Simulation summary

According to PBE+D3, gray antimony (Sb) (remark: doubtful: the k-mesh, or the interpolation on it, may be too coarse) has an electronic density of states near the Fermi level (within about 0.2 eV) of 0.064 states/eV per atom.

According to r²SCAN, SnSi<sub>5</sub> (P2<sub>1</sub>/m, #11) ((001) in-plane biaxial strain of +1%) has a volume per atom of 23 Å³ per atom.

According to GGA-PBEsol, titania (Fd-3m, #227) ((001) in-plane biaxial strain of -2.4%) has a volume per atom of 24 Å³ per atom. In the lab, unstrained TiO2 (P42/mnm) shows a volume of 10.39 Å³/atom (diffraction).

According to HSE06@PBE, ordered AlSe<sub>0.5</sub>S<sub>0.5</sub> (P-6m2, #187) has a theoretical electronic band gap of 2.0 eV.

At the GGA-PBEsol level, rhombohedral germanium monotelluride (ε<sub>biax</sub> = -2.4% in the (10-10) plane, all other strains zero) (remark: without LO-TO splitting) shows a highest-frequency Γ mode without LO–TO splitting of 111 1/cm. Experimentally, unstrained GeTe (rhombohedral ferroelectric, R3m) has a highest zone-centre phonon of 127 cm⁻¹ (Raman scattering).

According to PBE+D3, BaO6BrCl (Cc) (+2.4% biaxial strain in the (010) plane) (remark: doubtful) has a reciprocal of the direction-averaged inverse hole effective mass of 5.958 m_0.

At the GGA-PBE level, Hf<sub>2</sub>Ti<sub>3</sub>Mo<sub>3</sub>N<sub>8</sub> (Pm, #6) (uniaxially strained by +1% along [001]) shows an electronic density of states near the Fermi level (within about 0.4 eV) of 0.366 states/eV per atom, a strain energy of 0.945 meV per atom and a uniaxial normal stress (compression negative) of 2.832 GPa.

According to GGA-PBEsol, zirconium orthosilicate (I4<sub>1</sub>/amd, #141) ((001) in-plane biaxial strain of +1.5%) has an a-axis lattice constant of 6.717 Å, a cell parameter along the c axis of 5.933 Å, a calculated density of 4.548 g/cm^3, an average nearest-neighbor distance of 1.726 Å, a shortest O nearest-neighbour distance of 1.638 Å and a longest O bond length in the first coordination shell of 1.638 Å. In experiments on unstrained ZrSiO4 (zircon, I41/amd), a = 6.6, c = 5.98 Å. In experiments on unstrained ZrSiO4 (α, I41/amd), the density is 4.7 g/cm³.

At the PBE+D3(BJ) level, ordered Mg<sub>0.5</sub>Zn<sub>0.5</sub>O (I-42d, #122) shows a G<sub>VRH</sub> of 41.53 GPa, an aggregate Young's modulus Y (VRH) of 113.0 GPa, a single-crystal elastic constant C11 of 156.4 GPa, a single-crystal elastic constant C12 of 124.7 GPa and a single-crystal elastic constant C13 of 122.3 GPa.

At the GGA-PBE level, PSN (P4/mmm, #123) shows a theoretical direct band gap of 1.438 eV. In experiments on Pb2ScNbO6 (alloy, Pm-3m), the band gap is 3.2 eV (optical absorption edge).

According to GGA-PBE, CoCu (P3m1, #156) has a calculated density of 8.897 g/cm^3 and an average nearest-neighbor distance of 2.468 Å.

At the r²SCAN level, α-elemental iron shows a volume per atom of 12 Å³ per atom. Measurements on Fe (Im-3m) find a volume of 11.84 Å³/atom (diffraction).